First-principles data

At the r2SCAN level, Nb$_2$Pt [No. 140] (at a pressure of 9 GPa) shows a density of states within about 0.2 eV of the Fermi energy of 0.864 states/eV per atom. According to r2SCAN, rhombohedral lanthanum iron oxide (uniaxially strained by -3% along [0001], zero transverse strain) has a density of states within about 0.2 eV of the Fermi energy of 0.265 states/eV per atom, a spin polarization near the Fermi level of -19.88 %, a largest on-site spin moment of 3.895 μ_B and a σ$_{uniaxial}$ (tensile > 0) of -7.640 GPa. Experimentally, unstrained LaFeO3 (Pnma) has an ordered moment of 4.6 μB (for Fe). At the PBEsol level, TaCuAl [I4mm] shows a density of states within about 0.2 eV of the Fermi energy of 0.417 states/eV per atom, a mean magnitude of the group velocity on the Fermi surface of 5.074 10⁵ m/s, an orientationally averaged unscreened plasma frequency of 4.747 eV, a basal-plane Drude plasma energy ħω_p of 5.444 eV, a Drude ħω_p (c-axis component) of 2.888 eV and a ρ$_{0λ}$ averaged over transport directions of 12.58 10⁻¹⁶ Ω m². According to LDA, SrTiPd2Al [I-4m2] (on the lattice of SrScPd2Al) has a density of states within about 0.2 eV of the Fermi energy of 1.223 states/eV per atom. According to PBEsol, Ag$_3$UO$_4$ [No. 139] (remark: doubtful) has a density of states within about 0.2 eV of the Fermi energy of 0.403 states/eV per atom and a spin polarization near the Fermi level of 84.81 %. According to LAK, cubic titanium trialuminide (biaxially strained by +0.5% in the (001) plane) has a density of states within about 0.2 eV of the Fermi energy of 0.548 states/eV per atom, a mean magnitude of the group velocity on the Fermi surface of 5.477 10⁵ m/s, a total energy per atom referenced to zero strain of 0.645 meV per atom and an average in-plane stress (σ$_{xx}$ + σ$_{yy}$)/2 (tensile > 0) of 1.349 GPa. According to r2SCAN, niobium(IV) selenide [No. 194] (fixed CuSe$_2$ cell) has a density of states within about 0.2 eV of the Fermi energy of 0.918 states/eV per atom, an orientationally averaged unscreened plasma frequency of 3.835 eV, a basal-plane Drude plasma energy ħω_p of 3.818 eV, a Drude ħω_p (c-axis component) of 3.869 eV, a ρ$_{0λ}$ averaged over transport directions of 12.38 10⁻¹⁶ Ω m² and an in-plane ρλ product of 13.00 10⁻¹⁶ Ω m². In the lab, NbSe2 (P63/mmc) shows a plasma energy of 1.21 eV (along c, from the integrated optical conductivity, on a single crystal) and a plasma energy of 2.71 eV (in the basal plane, from the integrated optical conductivity, on a single crystal). In the lab, unstrained NbSe2 (P63/mmc) shows a plasma energy of 1.21 eV (along c, conductivity sum rule to 8). According to HSE06, Nb3W5 [Im-3m] has a density of states within about 0.2 eV of the Fermi energy of 0.344 states/eV per atom.